DFT results

| Formula | Symmetry | Case | Theory | Remark | Average volume per atom [Å3/atom] | lab value |
|---|---|---|---|---|---|---|
| fluorite-type CoSi2 | Fm-3m | -1% uniaxial strain along [111] | rVV10 | - | 13.0 | unstrained CoSi2 (Fm-3m): volume 12.87 Å³/atom (diffraction) |
| Cu₂OSe | I4̄2d | - | GGA-PBEsol | - | 14.7 | - |
| GeH₃Cl | Cmc2₁ | at 4.5 GPa | rev-vdW-DF2 | - | 12.6 | - |
| Ba₂RuRhGe₂ | P4̄m2 | +1% uniaxial strain along [100] | GGA-PBEsol | - | 25.5 | - |
| V₆IrAu | Pm3̄ | - | GGA-PBEsol | - | 13.5 | - |
| SrMgAgSn₂ | I4̄m2 | - | HSE06 hybrid DFT | - | 26.7 | - |
| Sc₂AlN₃ | I4/mmm | +1% biaxial strain in the (001) plane | MACE-MPA-0 (machine-learned potential) | - | 10.8 | - |
| BaPt₂BAs | I4mm | - | r²SCAN+D3(BJ) | - | 19.8 | - |
| YHCl₂ | P6₃/mmc | - | rVV10 | - | 19.7 | - |
| hcp Hf | P6₃/mmc | -0.5% biaxial strain in the (10-10) plane | optB88-vdW | - | 22.0 | unstrained Hf (P63/mmc): volume 22.38 Å³/atom (diffraction) |
| NiCu₃In₂ | P3̄m1 | - | HSE06 hybrid DFT | - | 14.7 | - |
| ordered Ti₂Mg₀.₂₅Cd₀.₇₅ | C2/m | - | r2SCAN meta-GGA | - | 18.2 | - |
| BaAu | P6₃/mmc | - | r²SCAN+SOC | - | 41.3 | BaAu (Pnma): volume 32.83 Å³/atom (diffraction) |
| Sc₄As₃S | Cmmm | +2% biaxial strain in the (001) plane | HSE06 hybrid DFT | - | 20.3 | - |
| MgIr₃ | Imm2 | - | HSEsol | - | 13.9 | - |
| ZrMoNbN₃ | P3m1 | - | MACE-MPA-0 (machine-learned potential) | - | 11.4 | - |
| Al₄N₃P | Cm | - | GGA-PBEsol | - | 12.6 | - |
| NbMo3 | Fm-3m | - | r2SCAN meta-GGA | - | 16.1 | - |
| ordered Cs₀.₅RbNa₁.₅As | R3̄m | - | revTPSS | - | 38.7 | - |
| ordered Cs₀.₅K₀.₅CdP | C2/m | - | r2SCAN meta-GGA | - | 30.2 | - |
| TiWSSe₃ | P3m1 | - | rVV10 | - | 21.1 | - |
| CaC₂-II | C2/c | - | GGA-PBEsol | - | 15.5 | CaC2 (P-1): volume 16.32 Å³/atom (diffraction) |
| GaAlO₃ | R3̄ | - | DFT-LDA | - | 8.8 | - |
| Y₂InN | P6₃/mmc | - | GGA-PBEsol | - | 20.6 | - |
| WHfZrO₆ | P312 | - | HISS | - | 11.7 | - |
| Mn₂CoAl | F4̄3m | +1% uniaxial strain along [001] | HSE06 hybrid DFT | - | 13.3 | - |
| RhCuAl6 | Fm-3m | - | DFT-LDA | - | 14.1 | - |
| GaAl₂PAs₂ | I4̄m2 | +3.6% biaxial strain in the (001) plane | GFN1-xTB (tight binding) | - | 22.8 | - |
| Sr₂OsRuFe₂Si₄ | C222 | - | HSE06 hybrid DFT | not the ground state | 17.5 | - |
| SrZrP2O8 | C2/m | - | GGA-PBEsol | - | 13.9 | - |
| HfNbIr4Zn2 | P4/mmm | - | r2SCAN meta-GGA | - | 15.2 | - |
| BaAuZn₂ | R3̄m | - | DFT-LDA | - | 23.4 | - |